{"formula": "L10 NiFe", "sg": "P4/mmm, #123", "case": "under uniaxial strain of +1.5% in the [100] direction, other dimensions fixed", "xc": "LDA (VWN)", "density of states within about 0.2 eV of the Fermi level [states/eV per atom]": 0.701, "mean Fermi velocity [10⁵ m/s]": 4.229, "spin polarisation near the Fermi level [%]": -26.34, "largest spin moment on one atom [μB]": 2.498, "experiment": "unstrained NiFe (alloy, Fm-3m): ordered moment 2.6 μB (for Fe, neutron diffuse scattering)"}
{"formula": "HfTa5C6", "sg": "P-3m1, #164", "xc": "PET-OMat-S (machine-learned potential)", "bulk modulus [GPa]": 298}
{"formula": "HfSi3O8", "sg": "P3m1, #156", "xc": "GGA-PBEsol", "formation energy [eV/atom]": -2.89}
{"formula": "gupeiite (Fe3Si)", "xc": "GGA-PBEsol", "volume [Å³/atom]": 10.6, "experiment": "volume 11.24 Å³/atom (diffraction)"}
{"formula": "Sc2Ge2Te5", "sg": "P-3m1, #164", "case": "under 2 GPa", "xc": "rev-vdW-DF2", "volume [Å³/atom]": 27.2}
{"formula": "In5GaAs6", "sg": "P-4m2, #115", "xc": "r²SCAN", "remark": "without LO-TO splitting", "highest zone-center phonon frequency [cm-1]": 248}
{"formula": "NiCu2Al", "sg": "R-3m", "case": "+2.25% uniaxial strain along [0001]", "xc": "GGA-PBEsol", "lattice constant a [Å]": 2.593, "lattice constant c [Å]": 24.89, "density [g/cm³]": 7.311, "mean distance to the nearest neighbour [Å]": 2.532, "shortest distance from Cu to its first shell of neighbours [Å]": 2.512, "longest distance from Cu to its first shell of neighbours [Å]": 2.605}
{"formula": "SrMn2As2", "sg": "P-3m1", "case": "-0.8% biaxial strain in the (0001) plane", "xc": "GGA-PBE", "lattice constant a [Å]": 4.187, "lattice constant c [Å]": 7.315, "density [g/cm³]": 5.193, "mean distance to the nearest neighbour [Å]": 2.579, "shortest distance from Sr to its first shell of neighbours [Å]": 3.151, "longest distance from Sr to its first shell of neighbours [Å]": 3.151, "experiment": "unstrained SrMn2As2 (trigonal CaAl2Si2-type, P-3m1): a = 4.296, c = 7.3 Å (300 K, hexagonal setting, powder XRD Rietveld)"}